Computed values

When PbCd3Se2Te2 [Pm] is calculated with GGA-PBE, the volume per atom is 35.3 Å³ per atom.

We ran GGA-PBEsol on monoclinic hafnium oxide (+1.2% isotropic strain within the (001) plane) and found that its elastic strain energy is 4.177 meV atom⁻¹ and its average in-plane stress (tensile positive) is 5.118 GPa.

When lutetium tantalate (LuTaO4) [I-4m2, tetragonal] is calculated with LDA, the θD from elastic constants is 332.3 K.

We ran rVV10 on SnBiBr [P3m1, trigonal] and found that its C13 is 20.33 GPa, its C33 is 57.85 GPa, its C44 is 4.35 GPa and its ν (Hill average) is 0.432.

When W3MoS3Se5 [Cm, monoclinic] (+1.6% isotropic strain within the (100) plane) is calculated with HSE06@PBE, the calculated min. direct gap is 1.764 eV.

We ran r²SCAN on V12AlSn3 [Pmmm, orthorhombic] (+0.75% isotropic strain within the (100) plane) and found that its elastic strain energy is 0.867 meV atom⁻¹ and its average in-plane stress (tensile positive) is 1.377 GPa.

When tantalum pentoxide (Ta2O5) [I4/mmm, tetragonal] is calculated with MACE-MPA-0 (machine-learned potential), the volume per atom is 19.0 Å³ per atom. When Ta2O5 (Pmmm) is measured, the volume is 12.73 Å³/atom (diffraction).

We ran GGA-PBE on YVCo3Si [P6/mmm, hexagonal] and found that its unit cell dimension a is 5.183 Å and its c is 7.249 Å.

We ran GFN1-xTB (tight binding) on LiAg3Cl4 [P-43m] (remark: doubtful) and found that its directionally averaged hole effective mass (harmonic mean) is 3.701 mₑ.

We ran GGA-PBEsol on aluminum (Al) [Fm-3m, cubic] and found that its B0 is 83 GPa. In experiments on it, the bulk modulus is 70 GPa.

When ZnAl [R-3m, rhombohedral] (+3% biaxial strain in (0001), no Poisson relaxation) is calculated with PET-OMAD-S (machine-learned potential), the elastic strain energy is 12.14 meV atom⁻¹ and the average in-plane stress (tensile positive) is 3.760 GPa.

We ran MACE-MPA-0 (machine-learned potential) on ScLuAl2O6 [P-3m1, trigonal] and found that its volume per atom is 11.0 Å³ per atom.

When TaNbP2 [Pmm2, orthorhombic] (Pmm2-ordered, unlike-pair fraction 38%) is calculated with RPBE (remark: doubtful: it includes the strain energy of another functional's geometry), the energy measured from that of the Pmm2 ordering with an unlike-pair fraction of 25% is -0.599 meV atom⁻¹.

When PbSn3O4 [Cm, monoclinic] is calculated with LDA, the directionally averaged hole effective mass (harmonic mean) is 0.887 mₑ.

When 3R-TaS2 [R3m] (at 2 GPa) is calculated with r2SCAN+D3(BJ), the lowest optical phonon frequency at Γ (imaginary shown as negative) is 238.6 cm^-1.

When MgHfSi2O7 [C2, monoclinic] (+2.4% isotropic strain within the (010) plane) is calculated with r2SCAN+D3(BJ)-ATM, the electron effective mass is 0.60 mₑ.

When NiFe [Pm-3m, cubic] is calculated with r²SCAN, the net spin moment is 1.91 μ_B/atom. Experiment gives Fe0.5Ni0.5 (alloy, Fm-3m) a saturation moment per atom of 1.56 μB (single crystal, 300 K, disordered, volume magnetization).

When ZnSnO2 [P4mm, tetragonal] is calculated with revPBE+D3, the directionally averaged hole effective mass (harmonic mean) is 1.083 mₑ.

We ran r2SCAN+rVV10 on NaAl2As2 [R-3m] and found that its average DOS within approximately ±0.2 eV of the Fermi level is 0.174 states/eV per atom.

When YGaO3 [C2/m] is calculated with SevenNet-l3i5 (machine-learned potential), the volume per atom is 13.0 Å³ per atom.

When rhombohedral barium titanate (ε = +2% along [0001], all other strain components zero) is calculated with HSE, the calculated min. direct gap is 4.706 eV. Measurements on unstrained BaTiO3 (P4mm) find a smallest direct gap of 3.05 eV (298 K, optical absorption).

We ran GGA-PBE on layered perovskite Sr2RuO4 [I4/mmm] (+2% uniaxial strain along [100], other dimensions held) and found that its average DOS within approximately ±0.2 eV of the Fermi level is 0.513 states/eV per atom, its spin polarization near EF is 11.50 %, its largest single-site spin moment (m_max) is 0.388 μB, its elastic strain energy is 3.539 meV atom⁻¹ and its stress along the uniaxial loading direction (positive for tension) is 4.044 GPa.

When In3AlN3As [P3m1] is calculated with SevenNet-l3i5 (machine-learned potential) (remark: doubtful: it relaxed to a cell whose proportions differ from the given one's by over 8%), the formation energy from the elements is -0.11 eV atom⁻¹.

We ran MACE-MPA-0 (machine-learned potential) on In2AlGaO6 [R3, rhombohedral] and found that its volume per atom is 11.2 Å³ per atom.